Simulation summary

1. BaMg5Ni2 (space group C2/m): SCAN+rVV10 computed bandgap energy 0.00 eV
2. Tl₄InBr₅ (space group I4/m, No. 87), (100) face, 20.7-Å-thick slab: HSE12s+SOC computed bandgap energy 2.56 eV
3. BaAgBiSe₃ (space group P2₁/m, No. 11), (010) face, 4.3-Å-thick slab: HSE06 hybrid DFT computed bandgap energy 2.39 eV
4. TlCdSb (space group Pnma, No. 62), (010) face, 4.9-Å-thick slab: HSE06 hybrid DFT computed bandgap energy 0.73 eV
5. SnGeS₃ (space group P2₁/c, No. 14), two-dimensional crystal, layer number N = 1: HSE06 hybrid DFT computed bandgap energy 2.73 eV; vs observed: bulk SnGeS3 (P21/c): band gap 2.23 eV
6. NbVMo₂B₄ (space group Amm2, No. 38), (010) face, 6.3-Å-thick slab: HSE06 hybrid DFT computed bandgap energy 0.00 eV
7. CaLaS₂, (110) thin film, around 12 Å thick, {100} surface in the parent cubic setting, substitutional Sr on the outermost Ca sites: HSEsol computed bandgap energy 0.00 eV
8. Mo₃WRh₈ (space group Cm, No. 8): HSE06 hybrid DFT computed bandgap energy 0.00 eV
9. NiAlS₂ (space group I4̄2d, No. 122), (110) face, 5.5-Å-thick slab: HSE06 hybrid DFT (remark: doubtful) computed bandgap energy 1.50 eV
10. Pt2AuZn6 (space group C2/m), (010) surface, 5.7 Å film: HSE06 hybrid DFT computed bandgap energy 0.00 eV
11. Ge₂C (space group I4₁/amd, No. 141), (110) face, 7.4-Å-thick slab: HISS computed bandgap energy 0.00 eV
12. In₆GaBi₂, (001) thin film, ~8 Å thick, indexed on the ordered crystal's axes, outermost In replaced by Hg: AM05 computed bandgap energy 0.00 eV
13. KHBr₂ (space group P6₃/mmc, No. 194), (112̄0) face, 12.8-Å-thick slab: optPBE-vdW computed bandgap energy 4.11 eV
14. HfZr₂NbN₄ (space group P4/mmm, No. 123), (110) face, 11.2-Å-thick slab: SG4 computed bandgap energy 0.00 eV
15. TaNiGe (space group Pnma, No. 62), (010) face, 7.5-Å-thick slab: GGA-PBEsol computed bandgap energy 0.00 eV
16. HfNH (space group F4̄3m, No. 216), (110) face, 7.0-Å-thick slab: r2SCAN meta-GGA computed bandgap energy 2.25 eV
17. Ag₂HgGeTeSSe₂ (space group P1, No. 1): HSE06 hybrid DFT computed bandgap energy 0.58 eV
18. NiAs-type magnesium telluride: GGA-PBEsol computed bandgap energy 0.84 eV; vs observed: MgTe (F-43m): band gap 3.6 eV
19. W₅Mo (space group C2/m, No. 12): vdW-DF2 computed bandgap energy 0.00 eV
20. BaRuPtO₆ (space group P312, No. 149): HSE06 hybrid DFT computed bandgap energy 0.00 eV
21. K2LiP (space group Cmcm): HSE06 hybrid DFT computed bandgap energy 1.31 eV
22. Ba2Mg2BiAsH2 (space group P21/m): HSE06 hybrid DFT computed bandgap energy 1.52 eV
23. Pd₈Zn₂Sb (space group C2/m, No. 12), (110) face, 11.6-Å-thick slab: HSE06 hybrid DFT computed bandgap energy 0.00 eV
24. SrZnSb₂ (space group I4/mmm, No. 139), (100) face, 8.7-Å-thick slab: r2SCAN meta-GGA computed bandgap energy 0.00 eV